Calculated properties

AlB2N3 (Cmcm, orthorhombic)
functional: rev-vdW-DF2
a: 2.662 Å
lattice parameter b: 14.41 Å
c lattice constant: 6.664 Å
density: 2.355 g/cm3
mean distance to the closest neighbouring atom: 1.501 Å

PdCoB2 (Pmn2_1, orthorhombic)
functional: GGA-PBE
volume per atom: 9.2 Å³/atom

PdCo4 (I4/mmm, tetragonal)
functional: MACE-MPA-0 (machine-learned potential)
formation energy: 0.05 eV per atom

elpasolite (dipotassium sodium hexafluoroaluminate), (110) plane strained biaxially by +2%
functional: PBE+D3
volume per atom: 14.3 Å³/atom
experiment: unstrained K2NaAlF6 (Fm-3m): volume = 13.36 Å³/atom (diffraction)

ZrGe3O8 (Immm, orthorhombic)
functional: r²SCAN
directionally averaged hole effective mass (harmonic mean): 1.570 m_0

FeBiCl (Pmn2_1, orthorhombic)
functional: SevenNet-0 (machine-learned potential)
remark: doubtful: it relaxed to a cell whose proportions differ from the given one's by over 8%
softest optical mode frequency at q = 0 (negative if unstable): 32.32 cm-1

Ca2SnSb (Amm2, orthorhombic), (010) plane strained biaxially by +1.6%
functional: MACE-MPA-0 (machine-learned potential)
strain energy Es: 3.342 meV per atom
average in-plane normal stress (+ tensile, − compressive): 1.071 GPa

PdAu2In3 (Cmmm, orthorhombic), (100) plane strained biaxially by -1%
functional: GGA-PBEsol
average in-plane normal stress (+ tensile, − compressive): -1.188 GPa